| Compound | Space group | Case | Functional | Remark | Result | experimental value |
|---|---|---|---|---|---|---|
| tetragonal PtS | - | - | DFT-PBEsol | - | elastic constant C33 326.6 GPa; elastic constant C44 28.29 GPa; Poisson's ratio (Hill average) 0.395; longitudinal speed of sound in a polycrystal 4.342 km/s; transverse speed of sound in a polycrystal 1.810 km/s; elastic Debye temperature 231.2 K | - |
| wurtzite CdS | P6₃mc | - | PBEsol+D3(BJ) | - | elastic constant C33 107.7 GPa; elastic constant C44 13.26 GPa; Poisson's ratio (Hill average) 0.403; longitudinal speed of sound in a polycrystal 4.280 km/s; transverse speed of sound in a polycrystal 1.725 km/s; elastic Debye temperature 202.2 K | C33 93.8 GPa (wurtzite, 300 K), C44 14.58 GPa (wurtzite, single crystal, 300 K, adiabatic), Poisson's ratio 0.364 (isotropic average of measured elastic constants), longitudinal speed of sound 4500 m/s (hexagonal, point group 6mm, single crystal, extensional mode), transverse speed of sound 1800 m/s (hexagonal, point group 6mm, single crystal, shear mode), Debye temperature 215 K (wurtzite, calorimetric, low-temperature limit) |
| Al₂Fe | I4/mmm | using the RuAl₂ cell parameters | DFT-PBEsol | - | elastic constant C33 175.3 GPa; elastic constant C44 127.2 GPa; Poisson's ratio (Hill average) 0.190; longitudinal speed of sound in a polycrystal 6.915 km/s; transverse speed of sound in a polycrystal 4.279 km/s; elastic Debye temperature 587.3 K | - |
| Rb₂IBr | P4/mmm | - | DFT-PBE | - | elastic constant C33 28.98 GPa; elastic constant C44 2.94 GPa | - |
| MoSnSe₄ | P6̄m2 | - | optB88-vdW | - | elastic constant C33 40.68 GPa; elastic constant C44 3.67 GPa; Poisson's ratio (Hill average) 0.340 | - |
| AlInP₂ | P3m1 | - | DFT (LDA) | - | elastic constant C33 159.3 GPa; elastic constant C44 31.26 GPa | - |
| tetragonal GeS₂ | I4̄2d | - | vdW-DF-cx | - | elastic constant C33 52.23 GPa; elastic constant C44 32.23 GPa; Poisson's ratio (Hill average) 0.223; longitudinal speed of sound in a polycrystal 3.839 km/s; transverse speed of sound in a polycrystal 2.293 km/s; elastic Debye temperature 267.2 K | GeS2 (amorphous): Debye temperature 170 K (low-temperature limit) |
| ScCuO₂ | P6₃/mmc | using the CuGaO₂ cell parameters | DFT-PBE | - | elastic constant C33 532.2 GPa; elastic constant C44 4.76 GPa; Poisson's ratio (Hill average) 0.420 | - |
| lonsdaleite (C) | - | - | DFT-PBE | - | elastic constant C33 1292 GPa; elastic constant C44 465.1 GPa; Poisson's ratio (Hill average) 0.064; Vickers hardness (empirical estimate) 79.86 GPa; longitudinal speed of sound in a polycrystal 18.07 km/s; transverse speed of sound in a polycrystal 12.33 km/s | C (Fd-3m): Poisson's ratio 0.069 (isotropic average of measured elastic constants); C (diamond, Fd-3m): Vickers hardness 7000 kgf/mm², or 68.65 GPa, longitudinal speed of sound 18200 m/s (natural diamond), transverse speed of sound 12.8 km/s |
| BN | P6̄m2 | - | vdW-DF-C09 | - | elastic constant C33 53.43 GPa; elastic constant C44 10.32 GPa | - |
| NbSi₃C₂Ge₂ | P3m1 | - | GFN1-xTB (tight binding) | - | elastic constant C33 194.2 GPa; elastic constant C44 22.76 GPa; Poisson's ratio (Hill average) 0.357; longitudinal speed of sound in a polycrystal 5.633 km/s; transverse speed of sound in a polycrystal 2.654 km/s; elastic Debye temperature 348.3 K | - |
| BiMgKH₆ | P3m1 | - | DFT-r2SCAN | - | elastic constant C33 23.29 GPa; elastic constant C44 6.61 GPa; Poisson's ratio (Hill average) 0.230; longitudinal speed of sound in a polycrystal 2.443 km/s; transverse speed of sound in a polycrystal 1.447 km/s; elastic Debye temperature 189.1 K | - |
| ZnSiO₃ | R32 | - | DFT-PBEsol | - | elastic constant C33 432.2 GPa; elastic constant C44 86.69 GPa; Poisson's ratio (Hill average) 0.332; longitudinal speed of sound in a polycrystal 8.121 km/s; transverse speed of sound in a polycrystal 4.071 km/s; elastic Debye temperature 655.7 K | - |
| wurtzite GaN | P6₃mc | - | DFT (LDA) | - | elastic constant C33 405.5 GPa; elastic constant C44 94.32 GPa; Poisson's ratio (Hill average) 0.264; Vickers hardness (empirical estimate) 16.73 GPa; longitudinal speed of sound in a polycrystal 7.450 km/s; transverse speed of sound in a polycrystal 4.218 km/s | C33 398 GPa (single crystal, 300 K), C44 105 GPa (wurtzite), Poisson's ratio 0.183 (298 K), microindentation hardness 10.2 GPa (wurtzite), longitudinal speed of sound 7.8 km/s (from the single-crystal elastic constants), transverse speed of sound 4.44 km/s (from the single-crystal elastic constants) |
| Mo₂TiS₃Se₃ | P3m1 | - | GFN1-xTB (tight binding) | doubtful: it relaxed to a cell whose proportions differ from the given one's by over 8% | elastic constant C33 73.04 GPa; elastic constant C44 2.58 GPa; Poisson's ratio (Hill average) 0.352 | - |
| AlB₂N₂P | P3m1 | - | DFT-PBEsol | - | elastic constant C33 529.6 GPa; elastic constant C44 130.2 GPa; Poisson's ratio (Hill average) 0.238; Vickers hardness (empirical estimate) 20.44 GPa; longitudinal speed of sound in a polycrystal 11.14 km/s; transverse speed of sound in a polycrystal 6.533 km/s | - |